Computed values

At the MACE-MPA-0 (machine-learned potential) level, ordered W0.5Mo0.5GeSi in P4/mmm (remark: without LO-TO splitting) shows a highest zone-center phonon frequency of 378 cm-1.
Experiment gives Ni3S2 (R32) a highest zone-centre phonon of 351 cm⁻¹ (Raman). According to DFT (PBEsol), Ni3S2 in R32 (remark: without LO-TO splitting) has a highest zone-center phonon frequency of 368 cm-1.
At the r2SCAN meta-GGA level, Ti2RuAl in P4/mmm (remark: without LO-TO splitting) shows a highest zone-center phonon frequency of 329 cm-1.
According to DFT (PBEsol), Sr2ZnAs2 in I4/mmm (remark: without LO-TO splitting) has a highest zone-center phonon frequency of 327 cm-1.
At the DFT (PBEsol) level, ordered In0.5Al0.5P0.5As0.5 in P3m1 (+1.2% (0001) biaxial strain) (remark: without LO-TO splitting) shows a highest zone-center phonon frequency of 403 cm-1.
According to PET-OMAD-S (machine-learned potential), ordered Zn0.5Hg0.5Se0.5Te0.5 in R3m (remark: without LO-TO splitting) has a highest zone-center phonon frequency of 175 cm-1.
At the r2SCAN meta-GGA level, HfNbC2 in R-3m (in the HfZrC2 lattice) (remark: without LO-TO splitting) shows a highest zone-center phonon frequency of 635 cm-1.
Experimentally, Mg (P63/mmc) has a highest zone-centre phonon of 7.23 THz (hcp, 290 K, Γ3+ mode, from force-constant fit to measured phonon data). According to PET-OMAD-S (machine-learned potential), hcp Mg in P63/mmc (remark: without LO-TO splitting) has a highest zone-center phonon frequency of 251 cm-1.
According to MACE-MPA-0+D3(BJ) (machine-learned potential), perovskite KVF3 in Pm-3m (remark: not the ground state; without LO-TO splitting) has a highest zone-center phonon frequency of 482 cm-1.
According to PET-OMAD-S (machine-learned potential), ordered Mg0.5Zn0.5S0.5Se0.5 in P3m1 (remark: without LO-TO splitting) has a highest zone-center phonon frequency of 343 cm-1.
According to DFT-LDA, LiCu2Al in Fm-3m (remark: without LO-TO splitting) has a highest zone-center phonon frequency of 446 cm-1.
According to EAM (force field), TiTaW2 in P4mm (remark: without LO-TO splitting) has a highest zone-center phonon frequency of 260 cm-1.
As measured, unstrained CdTe (F-43m) has a highest zone-centre phonon of 141 cm⁻¹ (Raman scattering). At the Stillinger-Weber (force field) level, CdTe (+1% (001) biaxial strain) (remark: without LO-TO splitting) shows a highest zone-center phonon frequency of 169 cm-1.
At the DFT (PBEsol) level, antiperovskite K3AuO (remark: without LO-TO splitting) shows a highest zone-center phonon frequency of 241 cm-1.
Measurements on Sb (R-3m) find a highest zone-centre phonon of 150 cm⁻¹ (at room temperature, by Raman spectroscopy, on crystalline antimony of 99.999% purity). According to DFT (PBEsol), rhombohedral Sb in R-3m (+2% biaxial strain in the (0001) plane, other dimensions held) (remark: without LO-TO splitting) has a highest zone-center phonon frequency of 136 cm-1.
At the SevenNet-0 (machine-learned potential) level, NaAsCO in R3m (remark: doubtful: it relaxed to a cell whose proportions differ from the given one's by over 8%; without LO-TO splitting) shows a highest zone-center phonon frequency of 2099 cm-1.
At the MACE-MPA-0 (machine-learned potential) level, RuAgCu2 in P4/mmm (remark: without LO-TO splitting) shows a highest zone-center phonon frequency of 208 cm-1.
According to PET-OMAD-S (machine-learned potential), LaScO3 in P-6m2 (remark: without LO-TO splitting) has a highest zone-center phonon frequency of 648 cm-1.
According to SevenNet-l3i5 (machine-learned potential), TiNbAlC in P-6m2 (remark: without LO-TO splitting) has a highest zone-center phonon frequency of 545 cm-1.
At the DFT (PBEsol) level, NaZnAs in P4/nmm (remark: without LO-TO splitting) shows a highest zone-center phonon frequency of 226 cm-1.
At the optB86b-vdW level, TaVN2 in P-6m2 (remark: without LO-TO splitting) shows a highest zone-center phonon frequency of 676 cm-1.
At the DFT (PBEsol) level, O3-NaTiO2 (remark: without LO-TO splitting) shows a highest zone-center phonon frequency of 595 cm-1.
When unstrained BN (F-43m) is measured, the highest zone-centre phonon is 1054 cm⁻¹. At the DFT (PBE) level, BN in F-43m (-1.5% (001) biaxial strain) (remark: without LO-TO splitting) shows a highest zone-center phonon frequency of 1093 cm-1.
At the SevenNet-0 (machine-learned potential) level, InAuPdSn in P3m1 (remark: without LO-TO splitting) shows a highest zone-center phonon frequency of 148 cm-1.